Computed values

With DFT-PBEsol, we obtain for ordered BeZn<sub>2</sub>STe<sub>0.5</sub>Se<sub>1.5</sub> (space group No. 5) a longitudinal acoustic velocity (polycrystalline average) of 4.890 km s⁻¹, a transverse sound velocity v<sub>t</sub> of the polycrystalline aggregate of 2.655 km s⁻¹ and a θ<sub>D</sub> from elastic constants of 323.8 K.

Calculations on Cs3Li3Sb2 (space group R-3m) with GW (G₀W₀@PBEsol) yield a theoretical lowest direct bandgap of 2.234 eV.

With DD-RSH-CAM, we obtain for Cs<sub>2</sub>RuO<sub>2</sub>Cl<sub>4</sub> (space group No. 139) a theoretical band gap of 5.2 eV.

With DFT-PBEsol, we obtain for the cesium vanadium nitride CsVN<sub>2</sub> (space group No. 227) a formation enthalpy of -0.9 eV atom⁻¹.

With SevenNet-l3i5 (machine-learned potential), we obtain for the Ti-W-Ru compound Ti<sub>4</sub>WRu<sub>3</sub> (space group No. 123) a bulk modulus B<sub>0</sub> of 221 GPa.

Calculations on the La-Co-Sn compound La<sub>3</sub>CoSn (space group No. 221) with HISS+SOC yield a V/N of 29 A^3/atom.

With DFT-HSE06, we obtain for the Ca-Ni-Pt compound Ca<sub>2</sub>NiPt<sub>3</sub> (space group No. 166) (remark: without LO-TO splitting) a top zone-centre optical mode of 244 1/cm.

Calculations on Ti3Co2Cu (space group P4/mmm) (-1.5% biaxial strain in the (001) plane) with DFT-PBEsol yield a near-Fermi-level density of states (DOS, window half-width ≈ 0.2 eV) of 1.198 states/eV per atom, a spin polarisation in the vicinity of the Fermi level of 15.02 %, a maximum spin magnetic moment on a single atom of 0.622 μB, a strain energy of 2.495 meV atom⁻¹ and an avg. in-plane stress (+ = tension) of -1.786 GPa.

With AM05+U, we obtain for the copper chromium aluminum oxide Cu<sub>2</sub>CrAlO<sub>4</sub> (space group No. 12) a maximum spin magnetic moment on a single atom of 2.967 μB.

With DFT (LDA), we obtain for 1T-tin disulfide ((0001) in-plane biaxial strain of -1.5%) a theoretical lowest direct bandgap of 1.757 eV. Experiment gives unstrained SnS2 (P-3m1) a smallest direct gap of 2.88 eV (optical measurement).

Calculations on GaAl4As5 (space group I-4m2) with optB86b-vdW yield a CBM effective mass of 0.12 m0.

Calculations on PbSi<sub>4</sub>C<sub>5</sub> (space group No. 156) with PET-MAD-S 1.6 (machine-learned potential) yield a formation enthalpy of 0.2 eV atom⁻¹.

Calculations on InAl<sub>2</sub>P<sub>2</sub>As (space group No. 119) with DFT (LDA) yield an elastic modulus C<sub>13</sub> of 59.17 GPa, an elastic modulus C<sub>33</sub> of 113.2 GPa, an elastic modulus C<sub>44</sub> of 53.64 GPa, a Poisson's ratio (Voigt–Reuss–Hill average) of 0.274, an empirically estimated Vickers hardness of 6.248 GPa and a longitudinal acoustic velocity (polycrystalline average) of 5.922 km s⁻¹.

Calculations on NiAs-type IrSn (space group P63/mmc) with optB88-vdW yield a minimum optical phonon frequency ω<sub>min</sub> at the Γ point (imaginary modes negative) of 93.74 1/cm.

With DFT-r2SCAN, we obtain for Zr2In (space group I4/mmm) a minimum optical phonon frequency ω<sub>min</sub> at the Γ point (imaginary modes negative) of 105.2 1/cm, a ρ<sub>ab</sub> (phonon-limited, 300 K) of 35.32 μΩ cm, an e-ph resistivity at 300 K (I ∥ c) of 45.40 μΩ cm, an electron-phonon coupling parameter of 0.687 and an average distance an electron travels between collisions at 300 K of 3.336 nm.

With DFT-PBEsol, we obtain for ordered CdS<sub>0.25</sub>Se<sub>0.75</sub> (space group No. 156) a minimum optical phonon frequency ω<sub>min</sub> at the Γ point (imaginary modes negative) of 27.93 1/cm, a Tr(κ<sub>L</sub>)/3 at 300 K of 6.607 W/(m·K), a lattice thermal conductivity κ<sub>⊥</sub> (normal to c) at 300 K of 6.661 W/(m·K), a lattice contribution to the c-axis thermal conductivity at 300 K of 6.498 W/(m·K) and a mean phonon thermal conductivity κ<sub>ph</sub> at 300 K, excluding phonon-isotope scattering of 6.781 W/(m·K).

Calculations on the Zr-Ru compound Zr<sub>3</sub>Ru (space group No. 71) with PET-OMat-S (machine-learned potential) (remark: without LO-TO splitting) yield a top zone-centre optical mode of 220 1/cm.

With HSE03+SOC, we obtain for the Hf-V-Al compound HfV<sub>2</sub>Al<sub>4</sub> (space group No. 139) a near-Fermi-level density of states (DOS, window half-width ≈ 0.2 eV) of 0.327 states/eV per atom.

With TPSSh, we obtain for AgAsF4 (space group P4/mmm) a theoretical band gap of 2.4 eV.

Calculations on LaSnSbO6 (space group P312) with PET-MAD-S 1.6 (machine-learned potential) yield a minimum optical phonon frequency ω<sub>min</sub> at the Γ point (imaginary modes negative) of 132.5 1/cm, a Tr(κ<sub>L</sub>)/3 at 300 K of 8.731 W/(m·K), a lattice thermal conductivity κ<sub>⊥</sub> (normal to c) at 300 K of 9.701 W/(m·K), a lattice contribution to the c-axis thermal conductivity at 300 K of 6.789 W/(m·K) and a mean phonon thermal conductivity κ<sub>ph</sub> at 300 K, excluding phonon-isotope scattering of 8.791 W/(m·K).

Calculations on Sr2TaNbO7 (space group Cm) (-1.5% biaxial strain in the (001) plane) with SevenNet-l3i5 (machine-learned potential) yield a V/N of 18 A^3/atom.

Calculations on the vanadium zinc copper carbide V<sub>4</sub>ZnCuC<sub>2</sub> (space group No. 187) with PET-MAD-S 1.6 (machine-learned potential) yield a minimum optical phonon frequency ω<sub>min</sub> at the Γ point (imaginary modes negative) of 72.90 1/cm.

Calculations on the cadmium platinum oxide Cd<sub>2</sub>PtO<sub>4</sub> (space group No. 55) with optB86b-vdW yield a formation enthalpy of -1.0 eV atom⁻¹.

With MACE-MPA-0 (machine-learned potential), we obtain for Zn<sub>3</sub>TeS<sub>2</sub> (space group No. 24) ((001) in-plane biaxial strain of +2%) a strain energy of 4.168 meV atom⁻¹ and an avg. in-plane stress (+ = tension) of 1.565 GPa.

Calculations on the Pd-In compound Pd<sub>2</sub>In<sub>3</sub> (space group No. 164) with PET-OMat-S (machine-learned potential) yield a V/N of 21 A^3/atom.

With DFT-HSE06, we obtain for Cu5Ge (space group R32) (+1.6% biaxial strain in the (0001) plane) a V/N of 13 A^3/atom.

Calculations on ordered Ga<sub>0.5</sub>Al<sub>0.5</sub>AsSb<sub>2</sub> (space group No. 8) with SCAN+rVV10 (remark: doubtful: it includes the strain energy of another functional's geometry) yield a formation enthalpy of 0.0 eV atom⁻¹.

With DFT-HSE06, we obtain for ordered AlAs<sub>0.5</sub>Sb<sub>0.5</sub> (space group No. 31) (under an applied pressure of 1.5 GPa) a theoretical lowest direct bandgap of 1.389 eV.

With PET-OMat-S+D3(BJ) (machine-learned potential), we obtain for ordered InP<sub>0.75</sub>Sb<sub>0.25</sub> (space group No. 215) (remark: without LO-TO splitting) a top zone-centre optical mode of 297 1/cm.

With DFT-r2SCAN, we obtain for Al<sub>3</sub>As<sub>2</sub>Sb (space group No. 44) ((010) in-plane biaxial strain of +1.5%) a V/N of 25 A^3/atom.

Calculations on ordered ZnS<sub>0.4</sub>Se<sub>0.4</sub>Te<sub>0.2</sub> (space group No. 160) with Stillinger-Weber (force field) yield a minimum optical phonon frequency ω<sub>min</sub> at the Γ point (imaginary modes negative) of 46.75 1/cm.

With DFT-r2SCAN, we obtain for the Nb-Fe-Pt-Sn compound Nb<sub>2</sub>FePtSn<sub>2</sub> (space group No. 122) ((100) in-plane biaxial strain of +1.5%) a strain energy of 7.551 meV atom⁻¹ and an avg. in-plane stress (+ = tension) of 4.199 GPa.